First-principles data

## CuI [C2/m]
HSE06 results
calculated energy gap: 1.08 eV
experiment: CuI (F-43m): band gap 2.95 eV

## tetragonal Cu6Zn6Al [#139]
r²SCAN results
magnetization M: 0.00 Bohr magnetons per atom

## In(TeO3)F [Pnma]
r2SCAN+rVV10 results
volume per atom: 16.0 A^3/atom
experiment: In(TeO3)F (P21/c): volume 14.35 Å³/atom (293 K, diffraction)

## monoclinic AgBi2Cu3O7 [#10]
HSE06 results
remark: the magnetic order is undecided
maximum on-site magnetic moment: 0.69 μB
saturation magnetisation μ_0M_s: 0.04 T
ferromagnetic stabilization energy relative to the lowest competing magnetic order: 0.0 meV per magnetic atom

## trigonal AgZn7Al4 [#164]
r²SCAN results
density: 6.12 g cm⁻³
E_hull (compound itself excluded from the hull): 31 meV/atom
cohesive energy: 2.28 eV atom⁻¹
electronic DOS g(E_F): 0.27 per eV per atom

## tetragonal LaNi4Pd8 [#139]
r²SCAN results
formation energy from the elements: -0.25 eV atom⁻¹

## Na3P [P213]
r²SCAN results
density: 1.97 g cm⁻³
E_hull (compound itself excluded from the hull): 51 meV/atom
experiment: Na3P (Na3As type, P63/mmc): density 1.75 g/cm³ (X-ray density)

## orthorhombic Ba2CeS4 [#55]
perturbation theory (r2SCAN) results
ε_inf specified in the AMSET settings: 5.7

## tetragonal Be2Al2CSeS2 [#115]
r²SCAN results
modulus of elasticity in shear: 70 GPa
modulus of elasticity in tension: 172 GPa

## SrCuSb [P63/mmc]
r2SCAN+rVV10 results
magnetization M: 0.00 Bohr magnetons per atom

## HgZnTe2 [Pna21]
Boltzmann equation in r2SCAN+rVV10 results
relative coherence contribution to the lattice thermal conductivity at 300 K (BTE, r2SCAN): 10.00 %
ratio of κ_L in the most conductive direction to that in the least conductive at 300 K (Boltzmann transport, r²SCAN): 1.20
300 K lattice thermal conductivity (LTC) in the lowest-κ direction from r2SCAN Boltzmann transport calculations: 0.82 W/(m K)
mean relative phonon linewidth at 300 K (BTE, r2SCAN): 4.20 %
direction-averaged lattice thermal conductivity κ_L at 300 K from dispersion-corrected r2SCAN: 0.89 W/(m K)

## rhombohedral Tl2SnSe2(01-15) [#166]
r2SCAN+rVV10 results
surface energy: 0.30 J m-2

## monoclinic MgGaGeAs3 [#9]
r2SCAN+rVV10 results
calculated energy gap: 1.14 eV

## In2AsP [Pna21]
HSE06 results
magnetization M: 0.00 Bohr magnetons per atom

## trigonal Cu9Sc5Se12 [#157]
r2SCAN+rVV10 results
E_hull (compound itself excluded from the hull): 39 meV/atom

## trigonal SmBi8 [#164]
r2SCAN+rVV10 results
density: 9.86 g cm⁻³
E_hull (compound itself excluded from the hull): 184 meV/atom
electronic DOS g(E_F): 0.70 per eV per atom

## orthorhombic ScIn2S4 [#65]
r2SCAN+rVV10 results
density: 4.31 g cm⁻³
E_hull (compound itself excluded from the hull): 69 meV/atom
cohesive energy: 4.32 eV atom⁻¹
electronic DOS g(E_F): 0.13 per eV per atom

## rhombohedral YCuO2 [#166], temperature: 300
Boltzmann equation in PET-MAD, on a structure that the potential relaxed and DFT didn't results
wave-like tunneling fraction of κ_L at 300 K from the Boltzmann transport equation with a machine learning potential: 0.51 %
τ_4ph⁻¹/τ_tot⁻¹ for heat-carrying phonons at T = 300 K (machine-learned potential, Boltzmann equation): 15.2 %
κ-weighted median phonon MFP (MLIP, BTE, 300 K): 166.3 nm
aa component of the lattice thermal conductivity tensor at 300 K (phonon Boltzmann equation, ML interatomic potential): 19.69 W/(m K)
lattice thermal conductivity along the b axis at 300 K from the Boltzmann transport equation with a machine-learning potential: 19.69 W/(m K)
MLIP-based BTE lattice thermal conductivity along c at 300 K: 25.82 W/(m K)

## monoclinic CoFe3(PO4)4 [#6]
r2SCAN+U results
density: 3.68 g cm⁻³
E_hull (compound itself excluded from the hull): 20 meV/atom

## Li4Cd2P2Se [P-3m1]
r2SCAN+D4 with the gap of HSE06, with independent particles results
imaginary part of the film's refractive index at 248 nm: 2.16
refractive index n of the film at 248 nm: 3.19

## hexagonal WN2 (tungsten dinitride) [#194]
r²SCAN results
density: 12.33 g cm⁻³
cohesive energy: 6.21 eV atom⁻¹
experiment: WN2 (hexagonal): density 7700 kg/m³

## monoclinic BiSbSe4 [#12]
r2SCAN+rVV10 results
bulk modulus B_0: 29 GPa

## orthorhombic Zr6ReOs2 [#63]
revTPSS results
magnetization M: 0.00 Bohr magnetons per atom

## GdAlO3 perovskite [Pnma], (121) surface
r²SCAN results
surface energy: 1.58 J m-2